Computed values

Crystal & Symmetry & System & measured & Theory & Remark & Highest phonon wavenumber at q = 0 (without LO–TO splitting) [1/cm] \\
\hline
Ca$_{2}$PdIn intermetallic & P4/mmm & - & - & DFT (r2SCAN) & without LO-TO splitting & 211 \\
WAl$_{2}$Cu intermetallic & P4/mmm & - & - & SG4 & without LO-TO splitting & 301 \\
NiIr2 & P-3m1 & - & - & DFT (r2SCAN) & without LO-TO splitting & 263 \\
strontium molybdenum fluoride (SrMoF$_{6}$) & I4/m & +2% uniaxial strain along [110], other dimensions held & - & MACE-MPA-0 (machine-learned potential) & without LO-TO splitting & 577 \\
Zr$_{5}$Al intermetallic & Cmmm & - & - & DFT-PBEsol & without LO-TO splitting & 252 \\
strontium copper oxide (SrCu$_{2}$O$_{3}$) & Pmmn & -1.5% uniaxial strain along [001] & - & MACE-MPA-0 (machine-learned potential) & without LO-TO splitting & 558 \\
K2ZnO2 & I4/mmm & - & - & PET-OMat-S (machine-learned potential) & without LO-TO splitting & 729 \\
GeBiTe$_{2}$Se & C2 & +1% biaxial strain in the (001) plane, other dimensions held & - & rVV10 & without LO-TO splitting & 271 \\
sodium potassium aluminum fluoride (NaK$_{2}$AlF$_{6}$) & Fm-3m & - & highest zone-centre phonon 590 cm⁻¹ (infrared band) & DFT-PBEsol & without LO-TO splitting & 574 \\
tin indium sulfide (SnIn$_{4}$S$_{7}$) & P-3m1 & on the lattice of SnIn4Se7 & - & r²SCAN+rVV10 & without LO-TO splitting & 259 \\
iridium sulfide (IrS$_{2}$) & P4$_{2}$/mnm & - & - & hybrid DFT (HSE06) & without LO-TO splitting & 487 \\
tin hafnium oxide (Sn$_{2}$HfO$_{4}$) & P4$_{2}$/mbc & on the lattice of Sn2TiO4 & - & DFT (r2SCAN) & without LO-TO splitting & 703 \\
Co4P4SeS3 & R3 & +1.2% biaxial strain in the (10-10) plane & - & DFT-PBEsol & without LO-TO splitting & 453 \\
Zr$_{2}$MoSe$_{3}$Te$_{3}$ & Cm & - & - & r²SCAN+rVV10 & not the ground state; without LO-TO splitting & 241 \\
CuAu-ordered AlGaN$_{2}$ & P-4m2 & at 12 GPa & - & DFT-PBEsol & without LO-TO splitting & 734 \\
Au$_{2}$Ge$_{2}$BiSb & Pm & - & - & DFT-PBEsol & without LO-TO splitting & 159 \\
Co$_{2}$YSiSb & I4mm & - & - & DFT (r2SCAN) & without LO-TO splitting & 386 \\
ZrP$_{2}$O$_{6}$F$_{2}$ & P-3m1 & +2% biaxial strain in the (0001) plane & - & rVV10 & without LO-TO splitting & 1070 \\
Ga$_{2}$Cu$_{2}$Se$_{3}$S & C2 & at 4 GPa & - & DFT (LDA) & without LO-TO splitting & 361 \\
vacancy-ordered double perovskite HfCs$_{2}$Cl$_{6}$ & - & - & - & hybrid DFT (HSE06) & without LO-TO splitting & 325 \\
PdCu$_{2}$ intermetallic & C2/m & - & - & MACE-MPA-0 (machine-learned potential) & without LO-TO splitting & 222 \\
CuAgCdSiS2Te2 & C2 & - & - & DFT (r2SCAN) & without LO-TO splitting & 449 \\
potassium lanthanum oxide (KLaO$_{2}$) & R-3m & - & - & DFT-PBEsol & without LO-TO splitting & 414 \\
Ag2TeS & Cmc21 & - & - & DFT-PBEsol & without LO-TO splitting & 268 \\